PET-OMAD-S (machine-learned potential) predicts that cubic Na4HI3 (Pm-3m) has a Debye temperature (elastic) of 185.4 K.
PET-OMAD-S (machine-learned potential) predicts that rhombohedral LiAsF6 (R-3) (remark: without LO-TO splitting) has a maximum zone-center phonon frequency (no LO-TO splitting) of 665 1/cm. Experiment gives it a highest zone-centre phonon of 712 cm⁻¹ (powder, infrared absorption).
r2SCAN predicts that tetragonal CdZnO2 (P-4m2) has a mh* (harmonic average over directions) of 0.226 m_0.
r2SCAN gives hexagonal Pd3Cu3Sn2 (P-6m2) an elastic constant C33 of 242.1 GPa, an elastic constant C44 of 48.70 GPa, a Hill-averaged Poisson ratio of 0.357, a polycrystalline longitudinal elastic wave velocity vl of 4.451 km/s, a transverse acoustic velocity vT in polycrystalline form of 2.100 km/s and a Debye temperature (elastic) of 284.2 K.
AM05 gives tetragonal Ta3Ru2W (P4/mmm) a density of electronic states g(E) within roughly 0.2 eV on either side of the Fermi level of 0.649 states/eV per atom.
MS2 predicts that BePd (Pm-3m) (on the lattice of BeNi) has a density of electronic states g(E) within roughly 0.2 eV on either side of the Fermi level of 0.240 states/eV per atom and a mean Fermi speed of 7.526 10⁵ m/s.
PET-OMAD-S (machine-learned potential) gives rhombohedral AlBP2 (R3m) an elastic constant C44 of 59.64 GPa, a Hill-averaged Poisson ratio of 0.247, a calculated Vickers hardness (empirical relation) of 9.564 GPa, a polycrystalline longitudinal elastic wave velocity vl of 8.480 km/s, a transverse acoustic velocity vT in polycrystalline form of 4.913 km/s and a Debye temperature (elastic) of 647.2 K.
WC gives tetragonal YGaN2 (P-4m2) (remark: doubtful: it includes the strain energy of another functional's geometry) a formation energy per atom of -0.85 eV atom⁻¹.